[hybrid DFT (HSE06)] MoP (space group P-6m2), +1.2% shear strain between [11-20] and [0001]: calculated VBM–CBM gap = 0.00 eV; vs experiment: unstrained MoP (P-6m2): band gap 0 eV (a metal, no gap)
[DFT (PBEsol)] NaCaP (space group P-62m, No. 189) (remark: doubtful): static dielectric constant = 20.7
[HISS] T′-phase La2CuO4, biaxially strained by -0.75% in the (100) plane (remark: without LO-TO splitting): top zone-centre optical mode = 526 cm-1; vs experiment: unstrained La2CuO4 (Cmce): highest zone-centre phonon 684 cm⁻¹ (10 K, infrared reflectance with Kramers-Kronig analysis)
[DFT (PBEsol)] LaYRu2Si2 (space group P4mm, No. 99): C33 = 105.6 GPa, C44 = 32.64 GPa, Drude ħω_p (rms average over x, y and z) = 2.903 eV, Drude plasma frequency for light polarized in the basal plane = 2.623 eV, unscreened plasma frequency along c = 3.396 eV, direction-averaged ρλ = 18.03 10⁻¹⁶ Ω m²
[N12] Y3ScAl4Ge4 (space group Cm, No. 8): enthalpy of formation = -0.72 eV per atom
[SevenNet-l3i5 (machine-learned potential)] ZnCoP2O7 (space group P1, No. 1) (remark: without LO-TO splitting): top zone-centre optical mode = 1072 cm-1
[DFT (r2SCAN)] ZrAuIn (space group Cmcm, No. 63): calculated VBM–CBM gap = 0.00 eV
[DFT-LDA] CsTlAg2Br3Cl (space group P1): volume per atom = 30.8 Å³ per atom